First-principles data

PBEsol predicts that Nb2TiHfGe2 in I4mm has a bulk modulus B of 158 GPa. HSE06 predicts that Zn2MgSr in R3m has a D(E) averaged from about 0.2 eV below to about 0.2 eV above EF of 0.466 states/eV per atom and a Fermi-surface average of vF of 6.702 10⁵ m/s. r2SCAN gives GaRbBrCl2 in P1 a mean shortest distance from Br to any other atom of 2.390 Å. PBEsol predicts that magnesium germanium diphosphide (MgGeP2) in P-4m2 (uniaxially strained by -1.5% along [100]) has a strain energy of 1.669 meV/atom and a uniaxial normal stress (compression negative) of -1.640 GPa. LDA predicts that GaNaGeSeS3 in P1 has a computed direct gap Eg,dir of 2.390 eV. r2SCAN predicts that cubic boron monoarsenide in F-43m (at 12 GPa) has a mean high-frequency relative permittivity of 9.083, a zero-frequency electronic refractive index (directional average) of 3.014 and a Δn (ne − no) of 0.000. Experimentally, BAs (F-43m) at ambient pressure has a refractive index of 3.29 (at 657 nm, Fabry-Perot interference). DD-RSH-CAM gives Mg2KRbAs2 in P4mm a computed energy gap of 2.0 eV. MACE-MPA-0+D3(BJ) (machine-learned potential) gives Ti3HfN4Br4 in Pm a Hill shear modulus of 17.76 GPa, a Hill-averaged Young's modulus of 48.01 GPa, an ω_max(Γ) of the simulation cell of 649.3 1/cm, an enthalpy of mixing ΔH_mix from the R-3m end members TiNBr and HfNBr of 0.319 meV/atom and a Poisson's ratio (Voigt–Reuss–Hill average) of 0.352.